compound, space group, theory, remark, result, experimental value
RbLiNpTe3, Cmcm, HSE06 hybrid DFT, -, theoretical least direct gap 1.47 eV, -
AgPSe4, P-1, r2SCAN+rVV10, -, theoretical least direct gap 0.73 eV, -
Sr4GaMoO8, Cmmm, HSE06 hybrid DFT, -, theoretical least direct gap 1.59 eV, -
ScTb2K3S6, C2/m, HSE06 hybrid DFT, 4f levels left out, theoretical least direct gap 3.51 eV, -
UIBrF, R3m, HSE06 hybrid DFT, -, theoretical least direct gap 2.28 eV, -
C19H15NO2, P-1, HSE06 hybrid DFT, -, theoretical least direct gap 2.78 eV; theoretical band gap with spin-orbit coupling 2.70 eV, -
VNaO2F2, P21, GW (G0W0@r2SCAN), -, theoretical least direct gap 5.19 eV; quasiparticle weight at valence top 0.73; quasiparticle weight at conduction bottom 0.73, -
PdYbO3, Cmcm, HSE06 hybrid DFT, -, theoretical least direct gap 0.96 eV, -
Cr2FeTlO8, C2/m, r2SCAN+U, -, theoretical least direct gap 2.24 eV; theoretical band gap with spin-orbit coupling 2.23 eV, -
hexagonal WSi2, -, HSE06 hybrid DFT, -, theoretical least direct gap 1.14 eV; theoretical band gap with spin-orbit coupling 0.40 eV; theoretical least direct gap with spin-orbit coupling 1.11 eV, "WSi2 (hexagonal, P6222): band gap = 0.4 eV (film, thermal gap from intrinsic region above 800 K, metastable phase, sheet resistivity vs temperature)"
BaCdAs2O7, P-1, HSE06 hybrid DFT, -, theoretical least direct gap 4.70 eV; theoretical band gap with spin-orbit coupling 4.62 eV, -
Ba4GeN4, P-1, HSE06 hybrid DFT, -, theoretical least direct gap 2.12 eV; theoretical band gap with spin-orbit coupling 2.11 eV, -
NbLaBa2O6, Fm-3m, HSE06 hybrid DFT, -, theoretical least direct gap 4.55 eV; theoretical band gap with spin-orbit coupling 4.52 eV, -
orthorhombic ErP5O14, -, HSE06 hybrid DFT, 4f levels left out, theoretical least direct gap 7.66 eV, -
C6H16Cu2F4N2O6P2, P21/c, HSE06 hybrid DFT, -, theoretical least direct gap 4.99 eV, -
Mo3Se2S4, P3m1, HSE06 hybrid DFT, -, theoretical least direct gap 1.19 eV; theoretical band gap with spin-orbit coupling 1.15 eV, -
NiBiO3, P-1, r2SCAN+U, -, theoretical least direct gap 1.09 eV; theoretical band gap with spin-orbit coupling 0.90 eV, "band gap = 1.1 eV (triclinic distorted perovskite, powder, soft X-ray emission and absorption)"
TiMn6O12, P-1, HSE06 hybrid DFT, -, theoretical least direct gap 2.00 eV, -
C20H36Sn2, P-1, HSE06 hybrid DFT, -, theoretical least direct gap 3.45 eV; theoretical band gap with spin-orbit coupling 3.24 eV; theoretical least direct gap with spin-orbit coupling 3.45 eV, -
In2HfF11, Ibam, r2SCAN meta-GGA, -, theoretical least direct gap 1.37 eV; theoretical band gap with spin-orbit coupling 1.33 eV, -
CaB2O4, P63, HSE06 hybrid DFT, -, theoretical least direct gap 7.83 eV; theoretical band gap with spin-orbit coupling 7.83 eV, -
GaPSe4, I-4, HSE06 hybrid DFT, -, theoretical least direct gap 2.83 eV; theoretical band gap with spin-orbit coupling 2.24 eV, -
NbYBa2O6, C2/m, HSE06 hybrid DFT, -, theoretical least direct gap 4.61 eV; theoretical band gap with spin-orbit coupling 4.60 eV, "NbYBa2O6 (Fm-3m): band gap = 3.8 eV (powder, diffuse reflectance)"
RbNaAuH3, P63/mmc, HSE06 hybrid DFT, -, theoretical least direct gap 3.26 eV; theoretical band gap with spin-orbit coupling 2.80 eV; theoretical least direct gap with spin-orbit coupling 3.16 eV, -